PBEsol gives the (0001) surface plane of Mn3Ir [P63/mmc, no. 194] (6.0 Å thick) (remark: doubtful) a density of states within about 0.2 eV of the Fermi level of 1.685 states/eV per atom.

PBEsol gives ordered Zr0.5Ti0.5O2 [Pmma, no. 51] a volume of 12.7 Å³ per atom.

PBEsol predicts that the (11-20) surface of AlH3 [R-3c] (6.6 Å film) has a computed smallest direct gap of 2.670 eV. Measurements on bulk AlH3 (R-3c) find an optical gap of 3.72 eV (powder, UV-vis diffuse reflectance absorption edge).

PBE predicts that Zn substituting for Li in LiNbWO6 [R3] (1 in 4) has a lattice constant a of 5.248 Å, a lattice constant c of 13.66 Å, a mean distance from the doped site to its 6 nearest neighbours of 2.250 Å and a change in volume per atom of -0.667 %.

PBEsol predicts that the (100) surface plane of TaMnGe4 [C2/m, no. 12] (12.4 Å thick) has a magnetic moment of 0.27 μB per atom.

BLYP predicts that rock-salt LaSe [Fm-3m] has a density of states within about 0.2 eV of the Fermi level of 0.654 states/eV per atom and a mean Fermi velocity of 6.364 10⁵ m/s.

revPBE gives ordered ScZnAl0.5In0.5O4 [Cm, no. 8] an electron effective mass of 0.30 electron masses.

PBE+D3 predicts that the (11-20) surface plane of Al2NP [R3m, no. 160] (10.3 Å thick) (remark: doubtful: it includes the strain energy of another functional's geometry) has a surface energy of 0.55 J/m².

PBE+D3(BJ) predicts that Cl substituting for S (site 1 of 2) in 3R-NbS2 [R3m] (4.17% Cl) has a lattice constant a of 3.298 Å, a lattice constant c of 17.69 Å, a mean distance from the doped site to its 3 nearest neighbours of 2.553 Å and a change in volume per atom of 0.387 %.

PBE gives the (11-20) surface plane of Ga2NAs [P3m1, no. 156] (5.4 Å thick) (remark: doubtful: it includes the strain energy of another functional's geometry) a surface energy of 0.36 J/m².

PBEsol predicts that AuZn [R-3m, no. 166] (remark: doubtful) has a density of 13.96 g/cm³.

PW91 predicts that the (110) surface plane of mercury telluride [F-43m, no. 216] (11.5 Å thick) (remark: doubtful: it includes the strain energy of another functional's geometry) has a surface energy of 0.12 J/m².